Calculated properties

Compound; Space group; System; Theory; Remark; Result; measured
paraelectric NbLiO3; R-3c; at p = 6 GPa; PET-OMat-S (machine-learned potential); -; volume 10.6 Å³ per atom; NbLiO3 (R-3c) at ambient pressure: volume 10.29 Å³/atom (diffraction)
monoclinic Ga6Te2Se3S; Cm; -; PET-OMAD-S+D3(BJ) (machine-learned potential); -; volume 24.4 Å³ per atom; -
orthorhombic BiAgI4; Imma; +1.5% shear, axes [100] and [001]; PBE0@PBE; -; calculated smallest direct gap 2.950 eV; BiAgI4 (alloy, Fd-3m): smallest direct gap 1.8 eV (film, UV-vis absorption)
rhombohedral ZnMg6O7; R-3m; +2% [11-20] uniaxial strain; HSE06+D4; -; calculated band gap 5.27 eV; -
tetragonal ordered Sn0.5Ge0.5Se0.5Te0.5; P4/mmm; -; PBE; -; energy of formation -0.22 eV per atom; -
tetragonal AgCs2SbI6; P4/mmm; at p = 4 GPa; PBE; -; "lattice constant a 5.805 Å; lattice constant c 11.42 Å; density 5.426 g/cm³; mean distance to the nearest neighbour 3.079 Å; shortest distance from Sb to its first shell of neighbours 2.895 Å; longest distance from Sb to its first shell of neighbours 2.902 Å"; -
vacancy-ordered double perovskite PdCs2I6; -; at the lattice parameters of Rb2PdI6; WC; -; calculated band gap 0.00 eV; -
monoclinic NbTaO5; P21/m; under uniaxial strain of +2.4% in the [010] direction, other dimensions fixed; PBE; -; "energy relative to the unstrained cell 14.46 meV/atom; uniaxial stress, positive in tension 13.96 GPa"; -
rhombohedral SnSi6Ge7; R3m; -; TPSS; -; volume 22.9 Å³ per atom; -
monoclinic HfSi2O6; C2/c; -; HSE06; -; calculated smallest direct gap 7.336 eV; -
GeSiO4; Cm; -; PBE; doubtful; hole mass (harmonic mean over directions) 4.356 m_e; -
GeSi7; R3; -; PET-OMat-S (machine-learned potential); -; energy of formation 0.16 eV per atom; -
monoclinic Al5CuPt2; Pm; under biaxial strain of -1.5% in the (010) plane; r2SCAN; -; calculated band gap 0.00 eV; -
trigonal NbTiPb2Se6; P-3m1; -; PBEsol; -; energy of formation -0.61 eV per atom; -
hexagonal PbZnMg10; P-62m; -; PBEsol; -; density of states within about 0.4 eV of the Fermi level 0.389 states/eV per atom; -
tetragonal GeBiSbSe4; I-4m2; -; PBEsol; -; volume 26.0 Å³ per atom; -